Computed values

Ta2Se5 (Cmmm) | SevenNet-l3i5 (machine-learned potential) | volume 28.8 Å³ per atom
GaAlN2 (P3m1), +3% biaxial strain in the (0001) plane, other dimensions held | PET-OMAD-S (machine-learned potential) | energy relative to the unstrained cell 27.49 meV/atom | mean in-plane stress, positive in tension 12.55 GPa
zirconium ruthenium phosphide (ZrRuP) (P-62m), with the lattice vectors of TiRuP | DFT (r2SCAN) | density of states within about 0.2 eV of the Fermi level 0.568 states/eV per atom
Mg10TlGa (C2), (001) plane strained biaxially by -3% | LAK (remark: doubtful) | energy relative to the unstrained cell 9.085 meV/atom
AlB2-type yttrium diboride, -0.75% axial strain in the [1-100] direction | DFT (PBE) | calculated band gap 0.00 eV [measured: unstrained YB2 (P6/mmm): band gap 0 eV (metallic, no gap)]
BST50 (BaSrTi2O6) (Cm), (001) plane strained biaxially by -3% | DFT (PBE) | lattice constant a 5.510 Å | lattice constant b 5.489 Å | lattice constant c 8.564 Å | density 5.343 g/cm³ | mean distance to the nearest neighbour 2.050 Å | shortest distance from Sr to its first shell of neighbours 2.644 Å
Hf3SnO8 (P-43m) | BLYP | lowest optical phonon at the zone centre (negative if imaginary) 96.70 cm⁻¹ | mean electronic relative permittivity 5.127 | long-wavelength refractive index (mean over directions) 2.264 | birefringence (extraordinary less ordinary index) 0.000
WMoO6, 2D slab, biaxial in-plane strain ε = +2% | DFT (PBE) (remark: doubtful) | electron affinity 8.57 eV
palladium oxide (PdO) (P42/mmc), with the lattice vectors of NiO | DFT (PBEsol) | lowest optical phonon at the zone centre (negative if imaginary) 164.6 cm⁻¹
VFe2Al (Fm-3m), +2% biaxial strain in the (110) plane, other dimensions held | DFT (PBE) (remark: without LO-TO splitting) | highest zone-center phonon frequency 361 cm⁻¹
KGaSiO4 (P63) | DFT (r2SCAN) | hole mass (harmonic mean over directions) 2.561 m_e
SiO2 (P6222) | HSE06@PBE | calculated band gap 7.53 eV [measured: SiO2 (phase not stated): band gap 9.0 eV (indirect)]
Nb3VCN3 (Pmm2) | DFT (PBE) | longest distance from Nb to its first shell of neighbours 2.267 Å
WMo3N4 (P3m1), +1.6% biaxial strain in the (0001) plane, other dimensions held | DFT (LDA) | mean distance to the nearest neighbour 2.152 Å | shortest distance from W to its first shell of neighbours 2.125 Å | longest distance from W to its first shell of neighbours 2.199 Å
InGaAlP3 (P3m1) | mBJ | hole mass (harmonic mean over directions) 0.347 m_e
Ba2SrZr2SnO9 (P3m1), (0001) plane strained biaxially by +2% | DFT (PBEsol) | calculated band gap 3.56 eV
iron disilicide (FeSi2) (P4/mmm) | PET-OMat-S (machine-learned potential) | formation energy -0.39 eV per atom [measured: formation enthalpy -77.8 kJ/mol (tetragonal)]
Ni4GeSi3 (P21), P = 6 GPa | DFT (PBE) | volume 12.2 Å³ per atom
Ge2SiC (P3m1), -1.5% biaxial strain in the (0001) plane | DFT (PBE) | volume 16.5 Å³ per atom
Sc3GaN4 (I4/mmm) | HSEsol | calculated smallest direct gap 1.583 eV
4H-germanium, (0001) plane strained biaxially by +2% | PET-OMat-S (machine-learned potential) | volume 24.8 Å³ per atom [measured: unstrained Ge (Fd-3m): volume 22.63 Å³/atom (diffraction)]
strontium titanate (SrTiO3) (Imma), -1% axial strain in the [100] direction | rigid-ion Morse (force field) (remark: doubtful) | energy relative to the unstrained cell 0.989 meV/atom | uniaxial stress, positive in tension -2.620 GPa
KLiSe (P4/nmm), +1.6% uniaxial strain along [100] | PET-OMat-S (machine-learned potential) | volume 25.1 Å³ per atom [measured: unstrained KLiSe (P4/nmm): volume 24.62 Å³/atom (diffraction)]
Sn2F3I (Cmcm) | DFT (PBEsol) | mean electron effective mass 0.38 electron masses
Rb2AgSbO4 (P21/m), with the lattice vectors of Rb2AgAsO4 | HSE06@PBE | calculated band gap 2.36 eV
TiNb2N3 (P4/mmm) | DFT (r2SCAN) | density of states within about 0.4 eV of the Fermi level 0.465 states/eV per atom
SrNb2C2 (P2/m), -2% biaxial strain in the (001) plane | PET-OMat-S (machine-learned potential) | volume 17.1 Å³ per atom
rhombohedral aluminum carbide, +4.5% biaxial strain in (11-20), no Poisson relaxation | DFT (PBEsol) | lowest optical phonon at the zone centre (negative if imaginary) 166.3 cm⁻¹ | mean electronic relative permittivity 8.697 | long-wavelength refractive index (mean over directions) 2.949 [measured: unstrained Al4C3 (R-3m): refractive index 2.7 (at 589 nm, single value)]
CeNO4 (Cmcm), +1.5% axial strain in the [100] direction | DFT (PBE) | longest distance from N to its first shell of neighbours 1.296 Å | mean transverse strain -0.336 %
pre-perovskite PbTiO3 (I4/m) | hybrid DFT (HSE06) | calculated smallest direct gap 3.521 eV
fluorite-type CoSi2 (Fm-3m), -1% biaxial strain in the (111) plane | rSCAN | density of states within about 0.2 eV of the Fermi level 0.316 states/eV per atom | mean Fermi velocity 8.023 10⁵ m/s
TaWCN (Pmm2) | DFT (PBE) | density 15.02 g/cm³ | mean distance to the nearest neighbour 2.210 Å | lattice constant a 2.868 Å | lattice constant b 2.951 Å | lattice constant c 10.21 Å | mean distance from the W site to its 6 nearest neighbours 2.208 Å